{"compound": "Hf2Ti2AlN3", "space_group": "P63/mmc", "system": "-1% biaxial strain in the (0001) plane", "method": "DFT (r2SCAN)", "lattice parameter a [Å]": 3.070, "cell parameter along the c axis [Å]": 24.14, "crystallographic density D_x [g/cm^3]": 8.792, "average distance from each atom to its closest neighbor [Å]": 2.240, "minimum first-shell distance around Hf [Å]": 2.195, "maximum first-shell Hf–neighbour separation r_max [Å]": 2.248}
{"compound": "MoTe2", "system": "two-dimensional (2D) nanosheet", "method": "DFT (PBEsol)", "lattice parameter a [Å]": 3.483, "average distance from each atom to its closest neighbor [Å]": 2.701, "height difference Δz between the highest and lowest atoms [Å]": 3.605}
{"compound": "2H-WSe2", "space_group": "P63/mmc", "system": "-1.2% biaxial strain in the (0001) plane", "method": "PBE+D3(BJ)", "lattice parameter a [Å]": 3.241, "cell parameter along the c axis [Å]": 12.85, "crystallographic density D_x [g/cm^3]": 9.708, "average distance from each atom to its closest neighbor [Å]": 2.529, "minimum first-shell distance around W [Å]": 2.529, "maximum first-shell W–neighbour separation r_max [Å]": 2.529, "observed": "unstrained WSe2 (2H, P63/mmc): a = 3.282, c = 12.937 Å, density = 9.35 g/cm³"}
{"compound": "zinc-blende CdSe", "space_group": "F-43m", "method": "DFT (LDA)", "lattice parameter a [Å]": 6.016, "crystallographic density D_x [g/cm^3]": 5.837, "average distance from each atom to its closest neighbor [Å]": 2.605, "minimum first-shell distance around Se [Å]": 2.605, "maximum first-shell Se–neighbour separation r_max [Å]": 2.605, "observed": "a = 6.05 Å (cubic, 300 K), density = 5.66 g/cm³ (zinc blende)"}
{"compound": "tetragonal BaPbZr2O6", "space_group": "P4/mmm, No. 123", "system": "-0.5% equibiaxial strain in (001)", "method": "DFT (PBE)", "lattice parameter a [Å]": 4.189, "cell parameter along the c axis [Å]": 8.438, "crystallographic density D_x [g/cm^3]": 6.987, "average distance from each atom to its closest neighbor [Å]": 2.270, "minimum first-shell distance around Pb [Å]": 2.962, "maximum first-shell Pb–neighbour separation r_max [Å]": 2.965}
{"compound": "alpha-GeSe", "method": "rev-vdW-DF2", "lattice parameter a [Å]": 11.00, "lattice parameter b [Å]": 3.891, "cell parameter along the c axis [Å]": 4.382, "crystallographic density D_x [g/cm^3]": 5.368, "average distance from each atom to its closest neighbor [Å]": 2.589, "observed": "a = 10.82, b = 3.85, c = 4.4 Å (diffraction, on the paper's own axes), density = 5.52 g/cm³ (orthorhombic)"}
{"compound": "orthorhombic Pd2As", "space_group": "Cmc21, No. 36", "system": "+0.75% equibiaxial strain in (001)", "method": "DFT (r2SCAN)", "lattice parameter a [Å]": 3.431, "lattice parameter b [Å]": 17.01, "cell parameter along the c axis [Å]": 6.517, "crystallographic density D_x [g/cm^3]": 10.05, "average distance from each atom to its closest neighbor [Å]": 2.495, "minimum first-shell distance around As [Å]": 2.470, "observed": "Pd2As (Cmc21): a = 3.245, b = 16.844, c = 6.576 Å (diffraction, on the paper's own axes); unstrained Pd2As (palladoarsenide, monoclinic, P2/m): density = 10.13 g/cm³"}
{"compound": "cassiterite (SnO2)", "method": "DFT (PBE)", "lattice parameter a [Å]": 4.820, "cell parameter along the c axis [Å]": 3.237, "crystallographic density D_x [g/cm^3]": 6.654, "average distance from each atom to its closest neighbor [Å]": 2.087, "minimum first-shell distance around O [Å]": 2.087, "maximum first-shell O–neighbour separation r_max [Å]": 2.090, "observed": "a = 4.73, c = 3.18 Å (cassiterite), density = 6.9 g/cm³ (cassiterite, specific gravity)"}